First-principles data

At the r²SCAN level, MgBe3Te4 (P-43m) shows a formation energy per atom of -0.5 eV/atom.
At the MACE-MPA-0+D3(BJ) (machine-learned potential) level, Rb2SBr4 (I4/mmm) shows a V/N of 37 Å³ per atom.
At the MACE-MPA-0+D3(BJ) (machine-learned potential) level, C2HCl5 (Pnma) (+0.8% uniaxial strain along [001]) shows a V/N of 22 Å³ per atom.
According to GGA-PBEsol, the Pt-Cu-Mn compound Pt2Cu2Mn (#166) (remark: not the ground state) has a magnetization M of 0.7 Bohr magnetons per atom.
According to MS0, ZnCN2 (#166) has a calculated bandgap energy of 2.4 eV. When ZnCN2 (I-42d) is measured, the band gap is 4.32 eV (indirect gap).
At the PET-OMat-S (machine-learned potential) level, WAl8 (I4/mmm) (+2% biaxial strain in the (001) plane) shows an E_strain of 5.743 meV/atom and a half-trace of the in-plane stress tensor (compression negative) of 2.741 GPa.
At the EV93 level, cesium mercury telluride (Cs2Hg2Te3) (#12) (+4.5% shear strain between [100] and [010]) shows a calculated lowest direct band-gap energy E_dir of 0.565 eV.
At the r²SCAN level, Ga3BN3P (#8) (at 6 GPa) shows a DOS within ~0.2 eV of EF of 0.018 states/eV per atom.
At the HSE06 level, Bi6WO12 (R-3) shows a V/N of 16 Å³ per atom.
At the HSE12 level, SrHfS3 (R-3) shows a calculated bandgap energy of 3.7 eV.
At the GW (G0W0 from r2SCAN) level, Y4Bi2Se9 (P-1) shows a calculated lowest direct band-gap energy E_dir of 2.715 eV.
At the GGA-PBEsol level, FeNi5 (Cmmm) shows a V/N of 11 Å³ per atom.